Calculated properties

Compound, Symmetry, System, Functional, Remark, Result, observed
SrMn2O4, "C2/c, #15", uniaxial [100] strain of +1%, GGA-PBE, -, largest atomic spin magnetic moment 2.951 μ_B; elastic strain energy 0.219 meV atom⁻¹; uniaxial stress (tension positive) 0.569 GPa, -
MgCdGe2O4, "P4mm, #99", -, DFT-LDA, doubtful: it includes the strain energy of another functional's geometry, formation energy -1.4 eV atom⁻¹, -
beta-Si3N4, -, P = 2 GPa, HSE06@PBE, -, computed smallest direct gap 5.995 eV, "Si3N4 (c (cubic), Fd-3m) at ambient pressure: band gap = 4.8 eV"
YScInN3, "C2/m, #12", -, GGA-PBE, -, cell volume per atom 13 Å³/atom, -
MnFe3, "C2/m, #12", +2% equibiaxial strain in (001), GGA-PBE, doubtful, net magnetic moment μ 0.9 μB per atom, -
Nb3WS4Se4, -, "atomically thin sheet, in-plane uniaxial ε = +3%, ⊥ shortest lattice translation, other dimensions kept constant", GGA-PBE, doubtful, work function Φ 5.5 eV, -
tetragonal SrSnO3, -, -, GGA-PBEsol, -, cell volume per atom 13 Å³/atom, SrSnO3 (Pnma): volume = 13.13 Å³/atom (diffraction)
MgCdSe2, "P3m1, #156", -, HSE06@PBE, -, computed smallest direct gap 2.110 eV, -
Ti3V2Ge3, P63/mcm, +0.8% uniaxial strain along [0001], r2SCAN meta-GGA, -, lattice constant a 7.423 Å; c 5.073 Å; density 6.357 g cm⁻³; avg. NN distance rNN 2.555 Å; minimum first-shell distance around V 2.536 Å; distance from vanadium to the furthest atom in its first coordination sphere 2.612 Å, -
NbAsP, "Cm, #8", P = 8 GPa, GGA-PBEsol, -, computed band gap Eg 0.0 eV, -
GaAl2As3, "P3m1, #156", -, PBE0, -, computed smallest direct gap 2.595 eV, -
Co3ZnC, "Pm-3m, #221", -, GGA-PBEsol, -, cell volume per atom 10 Å³/atom, -
PdFe, R-3m, -, GGA-PBE, -, net magnetic moment μ 1.6 μB per atom, "Fe0.5Pd0.5 (alloy, Fm-3m): saturation moment per atom = 1.586 μB"
wurtzite SiGe, P63mc, -, DFT-LDA, -, computed smallest direct gap 0.334 eV, -
InGaS3, "R3c, #161", "(0001) in-plane biaxial strain of +3%, no out-of-plane cell relaxation", PBE0, -, computed smallest direct gap 1.728 eV, unstrained InGaS3 (P61): band gap = 2.73 eV (imaging spectroscopic ellipsometry)
TaAs, "I41md, #109", +0.8% equibiaxial strain in (001), GGA-PBEsol, -, elastic strain energy 1.919 meV atom⁻¹; half-trace of the in-plane stress tensor (compression negative) 2.538 GPa, -
TaNbAsP, "Cm, #8", -, GGA-PBEsol, -, "lattice constant a 11.94 Å; b-axis length 3.363 Å; c 10.16 Å; density 9.669 g cm⁻³; avg. NN distance rNN 2.535 Å; ∠(a, c) of the conventional cell 106.4 deg", -
PbSn, Pm-3m, -, PW91, doubtful: it includes the strain energy of another functional's geometry, formation energy 0.1 eV atom⁻¹, -
Y2HgZrO6, "P21/c, #14", -, MACE-MPA-0+D3(BJ) (machine-learned potential), without LO-TO splitting, ω_max(Γ) 671 cm⁻¹, -
TaRuCo2, P4/mmm, -, GGA-PBEsol, -, cell volume per atom 13 Å³/atom, -
Cd2SbBr, "P3m1, #156", -, DFT-LDA, -, formation energy -0.3 eV atom⁻¹, -
NiAs-type TiAs, -, "(0001) in-plane biaxial strain of +1.6%, no out-of-plane cell relaxation", PET-MAD-S 1.6 (machine-learned potential), -, lowest Γ-point phonon frequency excluding acoustic modes (imaginary reported as negative) 181.8 cm⁻¹, -
SnPbZr2O6, "Pmm2, #25", uniaxial [010] strain of +0.75%, HSE06@PBE, -, computed band gap Eg 2.5 eV, -
FePtNi2, "Pmma, #51", -, PET-OMat-S (machine-learned potential), -, cell volume per atom 12 Å³/atom, -